Calculated properties

formula & space group & case & lab value & functional & remark & result \\
\hline
In$_{2}$CuAg & Pm & - & - & HSE06 & - & N(E) within ~0.2 eV of E$_{F}$ 0.310 states/eV per atom \\
molybdenum diarsenide & C2/m & (001) biaxial strain, ε$_{∥}$ = +1.6%, ε$_{⊥}$ = 0 & - & r2SCAN & without LO-TO splitting & highest optical phonon frequency at Γ 283 cm^-1 \\
CuGeSbTe & R3m & - & - & r2SCAN & without LO-TO splitting & highest optical phonon frequency at Γ 237 cm^-1 \\
CuTiP2 & P4/nmm & on the lattice of CuZrP2 & - & MS-B86bl & - & calculated band gap 0.00 eV \\
strontium disulfide & I4/mcm & - & - & rMS-RPBEl & - & average volume per atom 25.1 Å3/atom \\
MgIn$_{2}$GeN$_{4}$ & I-4 & - & - & PET-MAD-S 1.6 (machine-learned potential) & - & Hill shear modulus 73.05 GPa; E$_{VRH}$ 187.6 GPa; elastic constant C$_{11}$ 199.9 GPa; elastic constant C$_{12}$ 119.2 GPa; elastic constant C$_{13}$ 116.8 GPa; elastic constant C$_{33}$ 199.5 GPa \\
NiMoO$_{3}$ & R-3 & (0001) biaxial strain, ε$_{∥}$ = +2%, ε$_{⊥}$ = 0 & - & r2SCAN & without LO-TO splitting & highest optical phonon frequency at Γ 623 cm^-1 \\
Sr$_{2}$Zn$_{3}$HgAl$_{4}$ & Amm2 & - & - & PBEsol & - & average volume per atom 20.7 Å3/atom \\
TiNb2Sn & P42/mmc & - & - & PBEsol & - & N(E) within ~0.2 eV of E$_{F}$ 1.573 states/eV per atom \\
Sr$_{2}$TlInCl$_{6}$ & R3 & - & - & r2SCAN & - & ε$_{∞}$ (isotropic average) 2.995; polarization-averaged long-wavelength refractive index 1.731; Δn (n$_{e}$ − n$_{o}$) -0.019 \\
LaGaOTe$_{2}$ & Pca2$_{1}$ & - & - & HSE06 & - & calculated band gap 1.34 eV \\
V$_{3}$S$_{2}$ & I4/mmm & - & - & BEEF-vdW & - & N(E) within ~0.2 eV of E$_{F}$ 0.688 states/eV per atom \\
Ba4PoTe3 & Pm-3m & +2.4% biaxial strain in the (001) plane & - & r²SCAN+D4 & without LO-TO splitting & highest optical phonon frequency at Γ 103 cm^-1 \\
wurtzite beryllium oxide & P6$_{3}$mc & biaxial ε$_{∥}$ = +2%, (10-10) plane & unstrained BeO (P63mc): static permittivity = 6.7 (ceramic) & r2SCAN & - & static ε$_{r}$ 7.3 \\
VTiSi2C4 & P3m1 & - & - & PBEsol & - & frequency of the lowest Γ-point optical mode (negative values denote imaginary frequencies) 92.80 cm^-1 \\
Cs3RbI4 & Cmmm & - & - & PBEsol & - & effective mass of electrons 0.33 m_e \\
Ta$_{2}$CSi & Pmn2$_{1}$ & - & - & PBEsol & - & frequency of the lowest Γ-point optical mode (negative values denote imaginary frequencies) 97.46 cm^-1; electron-phonon coupling parameter 0.395; electronic mean free path ℓ at 300 K 5.923 nm \\
YZn2Ge & P4/mmm & - & - & r2SCAN & without LO-TO splitting & highest optical phonon frequency at Γ 223 cm^-1 \\
PtGeSi & P4/nmm & - & - & r2SCAN & - & formation energy -0.36 eV per atom \\
anatase titanium dioxide & I4$_{1}$/amd & uniaxial strain ε = +1.6% along [001] & unstrained TiO2 (anatase, I41/amd): highest zone-centre phonon = 639 cm⁻¹ (powder, Raman) & GFN1-xTB (tight binding) & without LO-TO splitting & highest optical phonon frequency at Γ 540 cm^-1 \\
MgZn$_{3}$S$_{4}$ & R3m & - & - & PBEsol & without LO-TO splitting & highest optical phonon frequency at Γ 389 cm^-1 \\
yttrium nitride & P6$_{3}$/mmc & +3% [1-100]/[11-20] shear strain & - & r2SCAN & - & energy relative to the unstrained structure 1.030 meV per atom; shearing stress 0.641 GPa \\
PbHg$_{2}$ZnTeS$_{3}$ & Pmm2 & - & - & PBE0 & - & average volume per atom 28.7 Å3/atom \\
KLi2Bi & R-3m & - & - & HSE06 & - & calculated band gap 0.65 eV \\
WNbMoAl & P4mm & - & - & AM05 & - & average volume per atom 15.8 Å3/atom \\
NiLa$_{3}$O & Pm-3m & - & - & HSE06 & - & frequency of the lowest Γ-point optical mode (negative values denote imaginary frequencies) -62.25 cm^-1 \\
Ti$_{2}$RuSi$_{2}$ & Immm & (001) biaxial strain, ε$_{∥}$ = +1.6%, ε$_{⊥}$ = 0 & - & HSE06 & - & N(E) within ~0.2 eV of E$_{F}$ 0.528 states/eV per atom; energy relative to the unstrained structure 12.46 meV per atom; ⟨σ$_{∥}$⟩ (tension positive) 8.023 GPa \\
KCd2InSe4 & I-42m & - & - & LDA & - & calculated band gap 0.43 eV \\
BaAg$_{2}$Al & R-3m & - & - & HSE06 & - & formation energy -0.24 eV per atom \\
KSnH & P2$_{1}$/m & - & - & HSE12 & - & calculated band gap 1.04 eV \\
InAlTe3 & P21/m & +3.6% shear strain between [010] and [001] & - & r²SCAN+D3(BJ) & without LO-TO splitting & highest optical phonon frequency at Γ 398 cm^-1 \\
Ti4NbCo3 & P4/mmm & - & - & r²SCAN+rVV10 & doubtful: the cells may be in different spin or electronic states, so their differences needn't come from the stated change & average volume per atom 14.3 Å3/atom \\